Simulation summary

When CuPt-ordered Ga2PAs (-1.5% biaxial strain in the (11-20) plane) is calculated with DFT (PBEsol) (remark: without LO-TO splitting), the top zone-centre optical mode is 363 cm⁻¹.
We ran MACE-MPA-0 (machine-learned potential) on Pb2LaIrO6 [R-3, rhombohedral] and found that its incompressibility is 80 GPa.
We ran PBE+U on CsGdZnSe3 [Cmcm, orthorhombic] and found that its length of lattice vector a is 4.227 Å, its b-axis length is 16.28 Å and its unit-cell edge length c is 11.14 Å. In experiments on it, a = 4.168 Å (153 K, on the paper's own axes).
When SiGe5N8 [Pm, monoclinic] (-0.5% uniaxial strain along [010]) is calculated with HSE06@PBE, the calculated band gap E_g is 4.05 eV.
When BaSnN3 [Pm-3m, cubic] is calculated with MACE-MPA-0 (machine-learned potential), the G_VRH is 23.76 GPa, the Hill-averaged Young's modulus is 66.29 GPa, the largest normal-mode wavenumber at the simulation cell's Brillouin-zone center is 576.4 cm⁻¹, the polycrystalline Poisson's ratio ν (Hill average) is 0.395, the longitudinal sound speed in the polycrystalline material is 4.828 km s⁻¹ and the S-wave velocity of the polycrystalline material is 2.013 km s⁻¹.
When MoWO5 [Cmcm, orthorhombic] is calculated with DFT (PBEsol), the average volume per atom is 17.6 Å3/atom.
We ran PBE+U on Sr6V3FeO14 [Amm2, orthorhombic] and found that its highest spin moment of any atom is 4.260 μ_B.
We ran PBE+D3(BJ) on In2Ga2S3Se [P3m1] (+1.5% biaxial strain in the (0001) plane, other dimensions held) and found that its mean nearest-neighbor separation is 2.491 Å, its shortest Ga–X distance (X in the first shell) is 2.412 Å and its largest Ga–ligand distance in the first coordination shell is 2.461 Å.
When MnFeNi4Pd2 [P-4m2] is calculated with PET-OMat-S (machine-learned potential), the average volume per atom is 12.4 Å3/atom.
We ran vdW-DF-C09 on TaZrRuN3 [P-6, hexagonal] and found that its electronic density of states near the Fermi level (within about 0.2 eV) is 0.580 states/eV per atom.
When Ge2As2STe4 [R3m, rhombohedral] (+2% biaxial strain in the (0001) plane) is calculated with rev-vdW-DF2, the average volume per atom is 27.2 Å3/atom.
We ran DFT (PBE) on rhombohedral BaTiO3 [R3m] (+3% biaxial strain in the (0001) plane) (remark: doubtful: the result may have an error that comes from the set-up or the analysis) and found that its directional harmonic mean hole mass ⟨1/m_h*⟩⁻¹ is 1.411 m_e.
We ran HSE06@PBE on elpasolite CLLC (at 2 GPa) (remark: doubtful: the result may have an error that comes from the set-up or the analysis) and found that its calculated band gap E_g is 8.40 eV.
We ran vdW-DF2 on FeCo2 [R3m, rhombohedral] (-3% biaxial strain in the (10-10) plane) and found that its electronic density of states near the Fermi level (within about 0.2 eV) is 0.932 states/eV per atom, its spin polarization near the Fermi level is -37.34 % and its highest spin moment of any atom is 2.635 μ_B.
When CaInAs [P63/mmc, hexagonal] is calculated with DFT-LDA, the lowest Γ-point phonon frequency excluding acoustic modes (imaginary reported as negative) is 32.49 cm⁻¹.
We ran MACE-MPA-0 (machine-learned potential) on scandium nitride [P63/mmc, hexagonal] (started as P-3m1) and found that its G_VRH is 85.20 GPa, its Hill-averaged Young's modulus is 220.9 GPa, its energy difference ΔE vs. the rock salt (B1) structure is 278.9 meV atom⁻¹, its polycrystalline Poisson's ratio ν (Hill average) is 0.296, its longitudinal sound speed in the polycrystalline material is 8.288 km s⁻¹ and its S-wave velocity of the polycrystalline material is 4.457 km s⁻¹.